[HSE06+D3(BJ)] orthorhombic ZrSSe (Pmn2_1): average volume per atom = 23.0 Å³/atom
[rVV10] rhombohedral CO2 (R-3c), external pressure of 3 GPa: average volume per atom = 11.8 Å³/atom [experiment: CO2 (Pa-3) at ambient pressure: volume = 14.82 Å³/atom (150 K, diffraction)]
[vdW-DF3-opt2] tetragonal Zr2MoAu (P4/mmm): average volume per atom = 18.9 Å³/atom
[r²SCAN] Au2TaSe (R-3m): average volume per atom = 20.5 Å³/atom
[mBEEF] tetragonal La4Sc2O (I4/mmm): average volume per atom = 30.7 Å³/atom
[PET-OMat-S (machine-learned potential)] tetragonal VRe8 (I4/mmm): average volume per atom = 15.0 Å³/atom
[r2SCAN+rVV10] Ta4Os2NiPdSn4 (I-4): average volume per atom = 19.2 Å³/atom
[GGA-PBEsol] monoclinic Pd8Sn2Bi (C2/m): average volume per atom = 16.5 Å³/atom
[rVV10] C7H8Te (P21): average volume per atom = 11.2 Å³/atom
[CHGNet 0.3.0+D3(BJ) (machine-learned potential)] orthorhombic C6H10N2O4 (Ibam): average volume per atom = 7.9 Å³/atom [experiment: volume = 8.17 Å³/atom (293 K, diffraction)]
[r²SCAN] tetragonal MgScSi6 (P4/mmm): average volume per atom = 15.5 Å³/atom
[GGA-PBEsol] orthorhombic Cu2ZnZrSe4 (Ama2): average volume per atom = 20.8 Å³/atom
[r²SCAN] tetragonal Ga4P3Sb (I-42m): average volume per atom = 22.1 Å³/atom
[PET-MAD-S 1.6+D3(BJ) (machine-learned potential)] Mg4SeSTe2 (Aem2): average volume per atom = 28.2 Å³/atom
[SevenNet-0 (machine-learned potential)] tetragonal FeCo2Ni (I-4m2): average volume per atom = 11.1 Å³/atom
[rev-vdW-DF2] Hf3Te4 (R-3m): average volume per atom = 26.4 Å³/atom